DFT results

According to PBE+D3(BJ), W3VS6Se2 [No. 156] has a density of 7.438 g/cm³, a mean distance to the nearest neighbour of 2.414 Å, a lattice constant a of 3.184 Å, a lattice constant c of 24.23 Å and a mean distance from the V site to its 6 nearest neighbours of 2.352 Å.

According to PBEsol, LiPt7 [No. 225] has a density of 19.60 g/cm³, a mean distance to the nearest neighbour of 2.739 Å, a lattice constant a of 7.748 Å and a mean distance from the Pt site to its 12 nearest neighbours of 2.739 Å. When it is measured, a = 7.725 Å (diffraction).